First-principles data

WC gives CsRbThPbS4 in P2/m, no. 10 a computed smallest direct gap of 2.102 eV.
DFT (LDA) predicts that K2Li2SeTe in P4mm, no. 99 ([110] axis strained uniaxially by -2.4%) has a computed smallest direct gap of 2.433 eV.
r2SCAN+D3(BJ)-ATM gives RbK2NaBr4 in P2/m (-1.5% biaxial strain in the (001) plane) a computed smallest direct gap of 4.879 eV.
DFT-PBEsol gives PdF2-type MgF2 (pressurized to 4 GPa) a computed smallest direct gap of 7.098 eV. Experimentally, MgF2 (P42/mnm) at ambient pressure has a band gap of 12.0 eV.
rMGGAC predicts that LaSeF in P63mc, no. 186 has a computed smallest direct gap of 3.445 eV. In experiments on LaSeF (P4/nmm), the band gap is 2.2 eV.
hybrid DFT (HSE06) predicts that RbAgTe in P4/nmm has a computed smallest direct gap of 1.588 eV.
M06-SX gives La6MoO12 in R-3 a computed smallest direct gap of 4.438 eV.
hybrid DFT (HSE06) predicts that CuAu-ordered Ga0.5Al0.5As in P-4m2, no. 115 ((100) biaxial strain, ε = -2.25%) has a computed smallest direct gap of 1.718 eV.
DFT-PBEsol predicts that CsRbBi2F8 in C2, no. 5 has a computed smallest direct gap of 4.620 eV.
HSEsol gives CuAuCdGeS3Te in P1, no. 1 (pressurized to 2 GPa) a computed smallest direct gap of 0.893 eV.
hybrid DFT (HSE06) gives Ge2ClF5 in I4mm, no. 107 a computed smallest direct gap of 5.159 eV and a hole mass (harmonic mean over directions) of 1.050 m_e.
WC predicts that Ca2STe in R3m has a computed smallest direct gap of 2.280 eV.
DFT (r2SCAN) gives AlGeP in P3m1, no. 156 a computed smallest direct gap of 1.435 eV.
DD-PBE0 gives Na3WO3F3 in R3, no. 146 ([0001] axis strained uniaxially by +1.2%) a computed smallest direct gap of 8.759 eV.
HSEsol gives AlBN2 in P3m1 (+0.5% biaxial strain in the (0001) plane) a computed smallest direct gap of 6.464 eV.
PBE0 predicts that tetragonal zircon BiVO4 in I41/amd (-0.8% uniaxial strain along [100]) has a computed smallest direct gap of 4.556 eV, an energy relative to the unstrained cell of 0.488 meV/atom and a uniaxial stress, positive in tension of -1.390 GPa.
HISS+SOC predicts that YInO3 in Pnma (at 3 GPa) has a computed smallest direct gap of 5.480 eV.
hybrid DFT (HSE06) gives Cs2GeF2Cl4 in I4/mmm (at 1 GPa) a computed smallest direct gap of 4.391 eV.
DFT-PBEsol predicts that GaAlNP in Pmc21, no. 26 (pressurized to 6 GPa) has a computed smallest direct gap of 0.328 eV.
DD-PBE0+SOC gives Tl3AsO4 in P63, no. 173 a computed smallest direct gap of 4.039 eV.
OFR2 predicts that SnTaNbO6 in Cm, no. 8 has a computed smallest direct gap of 2.327 eV.
mBEEF gives SrGeNb2O8 in C2/m, no. 12 a computed smallest direct gap of 4.653 eV.
hybrid DFT (HSE06) predicts that CaNa2SiSTe3 in Cm, no. 8 has a computed smallest direct gap of 1.857 eV and a hole mass (harmonic mean over directions) of 0.523 m_e.
PBEsol0 gives LiSeO3F in C2/m a computed smallest direct gap of 6.635 eV.